Computed values

Task: estimate the BLYP result for tetragonal Ba1 N2 Zr1 [P4/nmm] (at 4 GPa).
Answer: volume 18.4 Å³/atom

Q: What does optB88-vdW give for orthorhombic Ba6 S3 Se5 Zr1 [Fmm2]?
A: The volume is 36.2 Å³/atom.

Task: estimate the PBEsol+D3 result for tetragonal Au2 La1 Si1 Zn1 [I-4m2].
Answer: volume 19.5 Å³/atom

Task: estimate the DFT (PBEsol) result for Zn2AlBiO6 [R3] (-2% biaxial strain in the (11-20) plane).
Answer: volume 10.6 Å³/atom

Task: estimate the r2SCAN meta-GGA result for rhombohedral Ni1 Ru1 [R-3m].
Answer: volume 12.2 Å³/atom

Task: estimate the SCAN0 result for Sn2ClF5 [I4mm].
Answer: volume 21.9 Å³/atom

Task: estimate the MACE-MPA-0+D3(BJ) (machine-learned potential) result for triclinic Ag1 Al1 S3 Sn1 Te1 [P1].
Answer: volume 25.5 Å³/atom

Task: estimate the PET-MAD-S 1.6 (machine-learned potential) result for SrCaPtCu [F-43m].
Answer: volume 23.3 Å³/atom

Q: What does PET-OMat-S (machine-learned potential) give for SrZn2SnSi [I4mm]?
A: The volume is 22.5 Å³/atom.

Q: What does DFT (PBEsol) give for tetragonal Ga1 Ir2 Mg1 [P4/mmm]?
A: The volume is 13.9 Å³/atom.

Q: What does PET-OMat-S (machine-learned potential) give for tetragonal Al6 Ir1 Ru1 Ti1 [P4mm]?
A: The volume is 18.0 Å³/atom.

Task: estimate the DFT-LDA result for tetragonal Ga1 Ir3 [I4/mcm].
Answer: volume 13.8 Å³/atom

Q: What does PET-OMAD-S (machine-learned potential) give for CsLiZnO2 [I-4m2]?
A: The volume is 14.8 Å³/atom.

Q: What does DFT (PBEsol) give for rhombohedral Ag1 Co3 Nb1 Ni1 [R3m] (-0.75% isotropic strain within the (0001) plane)?
A: The volume is 12.1 Å³/atom.

Q: What does r2SCAN meta-GGA give for hexagonal N1 Ni3 [P-6m2]?
A: The volume is 9.5 Å³/atom.

Task: estimate the PET-OMAD-S (machine-learned potential) result for orthorhombic In1 P1 S3 [Immm].
Answer: volume 22.8 Å³/atom

Q: What does vdW-DF give for Na2LiRhCl6 [R3]?
A: The volume is 25.1 Å³/atom.

Experimentally, unstrained Ge2 Pt1 (Pnnm) has a volume of 17.39 Å³/atom (diffraction).
Q: What does DFT (PBEsol) give for orthorhombic Ge2 Pt1 [Pnnm] (uniaxial strain ∥ [001]: +1.2%)?
A: The volume is 17.5 Å³/atom.

Task: estimate the SevenNet-l3i5 (machine-learned potential) result for hexagonal Cu5 Si1 [P-62m].
Answer: volume 11.9 Å³/atom

Q: What does CHGNet 0.3.0 (machine-learned potential) give for rhombohedral Na1 O3 Ru1 [R-3c]?
A: The volume is 11.1 Å³/atom.

Q: What does DFT-LDA give for RuPtP [F-43m]?
A: The volume is 14.1 Å³/atom.

Task: estimate the DFT-LDA result for defect stannite ZnGa2S4.
Answer: volume 19.7 Å³/atom

Task: estimate the DFT (PBEsol) result for tetragonal ordered ZnGe0.5Si0.5As2 [I-42m].
Answer: volume 21.8 Å³/atom

Task: estimate the HSE06 hybrid DFT result for monoclinic Cl2 Hf1 I4 Rb2 [C2/m].
Answer: volume 40.6 Å³/atom